Crystal & Space group & System & Functional & Remark & Result & experiment \\
\hline
spinel CuCr$_{2}$Se$_{4}$ & - & -1.5% uniaxial strain along [111] & PBEsol & - & near-Fermi-level density of states (DOS, window half-width ≈ 0.4 eV) 0.347 states/eV per atom; spin polarization near E$_{F}$ 66.79 %; maximum local spin moment 2.755 μB; strain energy 1.204 meV/atom; stress along the uniaxial loading direction (positive for tension) -1.299 GPa & unstrained CuCr2Se4 (Fd-3m): ordered moment = 2.64 μB (single crystal, for Cr, polarized neutron diffraction) \\
Eu$_{2}$Zn$_{2}$SiGe & P$\bar{6}$m2, hexagonal & - & mBEEF & - & V/N 22 A^3/atom & - \\
Mg$_{3}$RuPd$_{2}$Pb$_{3}$ & P$\bar{6}$2m, hexagonal & - & HSE12s & - & near-Fermi-level density of states (DOS, window half-width ≈ 0.2 eV) 0.381 states/eV per atom & - \\
Sc$_{2}$InGaO$_{6}$ & R$\bar{3}$, rhombohedral & R-3 order with 33% unlike pairs & r2SCAN & - & theoretical density 4.968 g/cm3; mean nearest-neighbour distance 2.010 Å; unit-cell parameter a 5.322 Å; c-axis lattice parameter 30.28 Å & - \\
InAl$_{3}$As$_{3}$P & Amm2, orthorhombic & - & PBEsol & - & onset energy of strong light absorption (abs. coeff. 10/μm) 2.343 eV; reflectance R at λ = 589 nm 35.44 %; n(589 nm) 3.923; extinction coefficient κ (λ = 589 nm) 0.263; n(193 nm) 1.122; extinction coefficient κ (λ = 193 nm) 2.555 & - \\
ZrTa3Pt2Ge4 & Cm & - & r2SCAN & - & V/N 17 A^3/atom & - \\
CO2 & R-3m & - & DD-r2SCANH & - & calculated energy gap 12.0 eV & - \\
TaCo$_{2}$ & Fd$\bar{3}$m, cubic & at 6 GPa & PBEsol & - & magnetization M 0.2 μ_B/atom & - \\
W$_{3}$GaC$_{2}$ & P6$_{3}$/mmc, hexagonal & - & r2SCAN & - & V/N 12 A^3/atom & - \\
In$_{4}$Al$_{2}$P$_{3}$As$_{3}$ & P3m1, trigonal & - & PET-MAD-S 1.6 (machine-learned potential) & without LO-TO splitting & maximum zone-center phonon frequency (no LO-TO splitting) 395 cm-1 & - \\
Ge$_{2}$MnSe$_{4}$ & C2/m, monoclinic & spins up-up-down & PBEsol & doubtful & energy relative to the ferromagnetically initialized state 12.59 meV per Mn atom & - \\
HfPdAs & P$\bar{6}$2m, hexagonal & - & PBEsol & - & heat of formation -0.9 eV atom⁻¹ & - \\